Calculated properties

compound & space group & method & result & experiment \\
\hline
rock-salt InN & Fm-3m & DFT (PBEsol) & density 8.563 g/cm³; mean distance to the nearest neighbour 2.320 Å; lattice constant a 4.641 Å; shortest distance from In to another atom 2.320 Å & InN (wurtzite, P63mc): density 6810 kg/m³ (300 K) \\
Mg10TlGa & C2 & DFT (r2SCAN) & density 3.285 g/cm³; mean distance to the nearest neighbour 3.064 Å; lattice constant a 10.70 Å; lattice constant b 5.462 Å; lattice constant c 9.416 Å; β of the conventional cell 108.2 ° & - \\
AgBiNF & P3m1 & rev-vdW-DF2 & density 7.772 g/cm³; mean distance to the nearest neighbour 2.242 Å; lattice constant a 3.465 Å; lattice constant c 7.189 Å; mean distance from the Ag site to its first shell of neighbours 2.127 Å & - \\
TlAu2Y & Fm-3m & DFT (r2SCAN) & density 13.06 g/cm³; mean distance to the nearest neighbour 3.050 Å; lattice constant a 7.044 Å; mean distance from the Tl site to its 8 nearest neighbours 3.050 Å & - \\
bridgmanite (magnesium metasilicate) & Pnma & DFT (PBEsol) & density 4.066 g/cm³; mean distance to the nearest neighbour 1.840 Å; lattice constant a 4.946 Å; lattice constant b 6.920 Å; lattice constant c 4.792 Å; shortest distance from Mg to another atom 2.022 Å & density 4.108 g/cm³ (orthorhombic perovskite), a = 4.931, b = 6.899, c = 4.778 Å (diffraction, on the paper's own axes) \\
AlGaY3N5 & Cm & DFT (PBEsol) & density 5.816 g/cm³; mean distance to the nearest neighbour 2.142 Å; lattice constant a 10.62 Å; lattice constant b 3.226 Å; lattice constant c 8.043 Å; β of the conventional cell 116.0 ° & - \\
Cd3MgSe4 & P3m1 & DFT (PBE) & density 4.832 g/cm³; mean distance to the nearest neighbour 2.651 Å; lattice constant a 4.355 Å; lattice constant c 14.17 Å; mean distance from the Se site to its 4 nearest neighbours 2.664 Å & - \\
ZrSi2O6 & C222 & DFT-LDA & density 2.697 g/cm³; mean distance to the nearest neighbour 1.641 Å; lattice constant a 5.126 Å; lattice constant b 9.821 Å; lattice constant c 5.954 Å; mean distance from the Zr site to its 4 nearest neighbours 1.934 Å & - \\